Within r2SCAN, MgZr₃N₄ in Pm3̄m is found to have a mean density of states in a window of roughly ±0.2 eV centred on EF of 0.162 states/eV per atom, a G_VRH of 172.7 GPa, a polycrystalline Young's modulus (Hill) of 419.4 GPa, a second-order elastic constant C12 of 120.8 GPa, a second-order elastic constant C44 of 164.8 GPa and a speed of sound (shear waves, polycrystal) of 5.241 km/s.
Within PBEsol, Ti₂Nb₃CrN₆ in P3m1 (same cell size and shape as Hf₂Nb₃CrN₆) is found to have a net spin moment of 0.20 μB per atom.
Within PBEsol, SrZnBiF in P4/nmm is found to have a volume of 22.2 Å³/atom.
Within HISS, SrMnPb in P4/nmm (on the lattice of SrMnGe) is found to have a mean density of states in a window of roughly ±0.2 eV centred on EF of 0.403 states/eV per atom, a degree of spin polarisation around EF of -33.96 % and a maximum local spin moment of 4.273 μB.
Within LAK, Ti₅Mo₃ in P4/mmm (uniaxially strained by -0.75% along [001]) is found to have a mean density of states in a window of roughly ±0.2 eV centred on EF of 1.475 states/eV per atom.
Within BEEF-vdW, Y4Sb3S in Pmm2 is found to have a mean density of states in a window of roughly ±0.2 eV centred on EF of 0.363 states/eV per atom.
Co₃Ge in P6₃/mmc was studied in r2SCAN, where its net spin moment equals 1.09 μB per atom.
As measured, ZrSeS (alloy, P-3m1) has a band gap of 1.32 eV (optical absorption). Within SCAN0, ZrSeS in P4̄m2 is found to have a computed electronic band gap of 1.59 eV.
Within M08-HX, BaSrHfS₄ in Cmmm (-0.5% equibiaxial strain in (001)) is found to have a computed Eg^dir of 3.919 eV.
Sn3O4 in P21/c was studied in B3LYP, where its computed Eg^dir equals 3.358 eV.
Within OFR2, CsErO₂ in R3̄m is found to have a computed electronic band gap of 1.52 eV.
Co3CuAl4 in P2/m was studied in PBEsol, where its heat of formation equals -0.40 eV per atom.
Li2CdIn in F-43m was studied in r2SCAN (remark: without LO-TO splitting), where its highest phonon wavenumber at q = 0 (without LO–TO splitting) equals 314 cm⁻¹.
Within r2SCAN, Pb₂SnZnSe₄ in Pm is found to have a hole conductivity effective mass (directional harmonic mean) of 0.326 mₑ.
Zr₃Co₂Cu in P4/mmm was studied in SevenNet-0 (machine-learned potential), where its volume equals 16.6 Å³/atom.
Ti₅WPt₄ in P4/mmm was studied in vdW-DF3-opt2, where its mean density of states in a window of roughly ±0.2 eV centred on EF equals 1.077 states/eV per atom.
Within PET-OMAD-S (machine-learned potential), Zr₂Ir₂InAl in P6̄m2 is found to have a second-order elastic constant C44 of 20.28 GPa, a Voigt-Reuss-Hill Poisson ratio ν_VRH of 0.405, a longitudinal wave velocity of the polycrystalline aggregate of 4.247 km/s, a speed of sound (shear waves, polycrystal) of 1.695 km/s and a Debye temperature from elastic wave velocities of 220.8 K.
Within r2SCAN, ordered Na₀.₈K₀.₂I in R3̄m (same cell size and shape as Na₄AgI₅) is found to have a hole conductivity effective mass (directional harmonic mean) of 1.003 mₑ.
Within HSE06, TiZnGa in P6₃/mmc is found to have a lowest optical phonon frequency at Γ (imaginary shown as negative) of 68.64 cm⁻¹.
Measurements on unstrained WSe2 (2H, P63/mmc) find a smallest direct gap of 1.78 eV (single crystal, 117 K, A exciton series limit, n = 2 to 5, thickness above 200 nm, exciton absorption series). Within GFN1-xTB (tight binding), 2H-WSe₂ (sheared by +2.25% between the [112̄0] and [11̄00] axes) is found to have a computed Eg^dir of 1.961 eV.
Within PBEsol+DMFT, Ti₆O in P3̄1m ((112̄0) in-plane biaxial strain of -3.6%, no out-of-plane cell relaxation) is found to have a largest lasting magnetic moment of any d shell in the paramagnetic regime of 0.107 μB, a largest unscreened (instantaneous) d-shell local moment of 1.646 μB and an effective mass enhancement of 1.211.
MnNi₅Ga₄ in P4/mmm was studied in PBEsol+SOC, where its mean density of states in a window of roughly ±0.2 eV centred on EF equals 0.531 states/eV per atom, its maximum local spin moment equals 3.488 μB and its largest single-atom μ_orb (magnitude) equals 0.021 μB.
Within MS0, MgZrAu in P-62m (on the lattice of MgZrPd) is found to have a mean density of states in a window of roughly ±0.2 eV centred on EF of 0.632 states/eV per atom.
Within CHGNet 0.3.0 (machine-learned potential), Sc₂Ti₆N in Fm3̄m (uniaxially strained by -3% along [001]) is found to have a volume of 17.0 Å³/atom.
Within HSE06, Sr₂CoCuP₂ in P6̄m2 is found to have a volume of 20.1 Å³/atom.
Mg₄RhCd₂Ag in R3̄m was studied in r2SCAN, where its heat of formation equals -0.24 eV per atom.
TiSiC₂ in R3m (R3m-type order, 38% pairs of dissimilar atoms) was studied in PET-OMAD-S (machine-learned potential), where its G_VRH equals 70.85 GPa, its polycrystalline Young's modulus (Hill) equals 187.9 GPa, its second-order elastic constant C11 equals 322.3 GPa, its second-order elastic constant C12 equals 107.2 GPa, its second-order elastic constant C13 equals 102.9 GPa and its second-order elastic constant C33 equals 354.1 GPa.
MnCo₅Ga₂ in I4/mmm (-1% equibiaxial strain in (110)) was studied in PBEsol, where its lattice parameter a equals 4.025 Å, its c equals 11.15 Å, its ρ equals 8.990 g/cm³, its average nearest-neighbor distance ⟨dNN⟩ equals 2.435 Å, its shortest Ga nearest-neighbour distance equals 2.472 Å and its d_max from Ga to its first coordination shell equals 2.478 Å.
AmO₂ in Fm3̄m ((001) in-plane biaxial strain of +2.25%, no out-of-plane cell relaxation) was studied in r2SCAN, where its maximum local spin moment equals 5.391 μB, its strain energy Es equals 17.32 meV atom⁻¹ and its average of the two in-plane principal stresses (tension taken as positive) equals 9.521 GPa.
Al2B2P3Sb in P3m1 was studied in r²SCAN+SOC, where its volume equals 17.6 Å³/atom.
FeAu₂In in Pmmm was studied in HSE06, where its volume equals 17.5 Å³/atom.
Within PBEsol, Ta₃W₃Ti₂ in Immm is found to have a volume of 16.5 Å³/atom.